Simulation summary

- Pb2Sn2MgSe5 (R3m, rhombohedral): HSE06 calculated Eg 0.30 eV
- PtAg3Cu4 (Pmm2, orthorhombic), (010) in-plane biaxial strain of +1.5%: SevenNet-0 (machine-learned potential) strain energy 1.952 meV/atom, ⟨σ∥⟩ (tension positive) 1.355 GPa
- CaCoNiSn2 (I-4m2, tetragonal): r²SCAN lowest zone-center optical phonon frequency (negative if imaginary) 57.04 cm-1
- AuS2Cl (C2221): LDA atomic volume 23.0 A^3/atom
- MgCuNiIn (F-43m, cubic): r²SCAN heat of formation -0.15 eV per atom
- CoPd2PtTe6 (R-3, rhombohedral), pressure: 0.5 GPa: HSE12s (remark: doubtful) density of states N(E) averaged over approximately EF ± 0.2 eV 0.336 states/eV per atom
- GaAlBSb3 (Cc, monoclinic), 71% unlike-species pairs, P1 ordering: PET-OMat-S (machine-learned potential) bulk modulus 57 GPa
- W3ZrS6Te2 (Imm2, orthorhombic), ε_[001] = -2%, uniaxial: rVV10 atomic volume 21.4 A^3/atom
- Ti2WGe2 (P4/mbm, tetragonal): HSE06 lowest zone-center optical phonon frequency (negative if imaginary) 54.97 cm-1
- AuLi2S2 (I4/mmm, tetragonal): SOGGA calculated Eg 0.00 eV
- Li2ReS3 (R-3c): r²SCAN density of states N(E) averaged over approximately EF ± 0.4 eV 0.462 states/eV per atom
- TiCo6Al6 (Immm, orthorhombic), (001) in-plane biaxial strain of -1%: GGA-PBEsol net spin moment 0.18 μB per atom
- cubic FeBiO3: GGA-PBEsol (remark: not the ground state) atomic volume 11.6 A^3/atom; vs experiment: FeBiO3 (R3c): volume = 12.48 Å³/atom (diffraction)
- CuFeO2 (cuprous ferrite) (P6_3/mmc, hexagonal), AFM ↑↓↑↓: MN15-L largest local magnetic moment (spin contribution) 1.156 μB; vs experiment: CuFeO2 (R-3m): ordered moment = 4.4 μB (for Fe, by neutron diffraction)
- TiMo3S2Te6 (P3m1): LDA (remark: doubtful: it includes the strain energy of another functional's geometry) heat of formation -0.50 eV per atom
- H4PdO2I2 (Pmna, orthorhombic), pressure: 2.5 GPa: rev-vdW-DF2 calculated Eg 0.27 eV
- Co21B6Sn2 (Fm-3m): r²SCAN lattice parameter a 10.51 angstrom, crystallographic density Dx 8.801 g/cm^3, mean nearest-neighbor separation 2.122 angstrom; vs experiment: a = 10.601 Å (Cr23C6 type (tau))
- CuCoSnSe4 (Imma, orthorhombic), (001) in-plane biaxial strain of +1%: HSE06 lattice parameter a 7.450 angstrom, lattice constant b 7.614 angstrom, c lattice constant 10.43 angstrom, crystallographic density Dx 6.256 g/cm^3, mean nearest-neighbor separation 2.469 angstrom, shortest center-to-vertex distance in the Se coordination polyhedron 2.418 angstrom
- CeCu2Pb2 (I4/mmm, tetragonal): GGA-PBEsol crystallographic density Dx 10.22 g/cm^3, mean nearest-neighbor separation 2.773 angstrom, lattice parameter a 4.445 angstrom, c lattice constant 11.22 angstrom, average distance from the Pb site to its 5 nearest neighbors 2.662 angstrom
- CdGeTeO6 (P-31c): HSE06+BSE n_BSE(589 nm) 1.985
- Zn5OTe4 (I-4, tetragonal): evGW0@r2SCAN calculated Eg^dir 1.661 eV, median optical transition energy 5.343 eV
- MnSnGe (I4mm, tetragonal), up-up-down-down magnetic structure: GGA-PBEsol mean nearest-neighbor separation 2.619 angstrom
- BaMn2Ge2 (I4/mmm), +1% biaxial strain in the (001) plane: SevenNet-l3i5 (machine-learned potential) (remark: doubtful: it relaxed to a cell whose proportions differ from the given one's by over 8%) strain energy 1.010 meV/atom, ⟨σ∥⟩ (tension positive) 0.726 GPa
- Ga3Al3N4P2 (P3m1, trigonal), ε_[11-20] = -1.5%, uniaxial: GGA-PBEsol density of states N(E) averaged over approximately EF ± 0.4 eV 0.085 states/eV per atom, strain energy 1.951 meV/atom, applied uniaxial stress (σ > 0 for tension) -2.749 GPa